r²SCAN+D3(BJ) run on CuAgC4N6 (Amm2), 2 + 2 superlattice (remark: doubtful: two programs disagree under rev-vdW-DF2) finished: average volume per atom = 13.1 A^3/atom
TPSS run on NaAgCdSe2 (P3m1) finished: average volume per atom = 24.6 A^3/atom
PBEsol run on cubic Co (Fm-3m) finished: average volume per atom = 10.4 A^3/atom; vs measured: volume = 11.17 Å³/atom (diffraction)
r²SCAN run on monoclinic CuNiZn2Ge (P2/m), (1+1) SL finished: average volume per atom = 13.9 A^3/atom
HSE06 run on tetragonal LaPd2SbAs (P4/nmm) finished: average volume per atom = 21.1 A^3/atom
PBEsol run on cubic NbCu2 (Fd-3m) finished: average volume per atom = 13.3 A^3/atom
PBEsol run on orthorhombic Zr6Si2BC (Amm2), (2+2) SL finished: average volume per atom = 17.2 A^3/atom
PBEsol run on monoclinic IrGaSi (P2/c), (2+2) SL finished: average volume per atom = 15.3 A^3/atom
MACE-MPA-0 (machine-learned potential) run on monoclinic VFe2Ni2 (C2/m) (remark: not the ground state) finished: average volume per atom = 11.6 A^3/atom
PET-OMat-S (machine-learned potential) run on monoclinic Sr2Ni4GaGe (P21/m), (2+2) SL finished: average volume per atom = 19.5 A^3/atom
r²SCAN run on MoAs2 (P63/mmc) finished: average volume per atom = 19.1 A^3/atom; vs measured: MoAs2 (C2): volume = 16.77 Å³/atom (diffraction)
HSE06 run on rock-salt PbTe finished: average volume per atom = 34.6 A^3/atom; vs measured: volume = 33.36 Å³/atom (120 K, diffraction)
optPBE-vdW run on monoclinic CoVS3 (P21/m) finished: average volume per atom = 15.4 A^3/atom
PET-OMAD-S (machine-learned potential) run on tetragonal Mg2Ag2AsP (P4/nmm), (2+2) SL finished: average volume per atom = 17.9 A^3/atom
r²SCAN run on cubic FeCo2Zn (Fm-3m) finished: average volume per atom = 11.4 A^3/atom
HSE06 run on LiLuPdGe (F-43m) finished: average volume per atom = 16.5 A^3/atom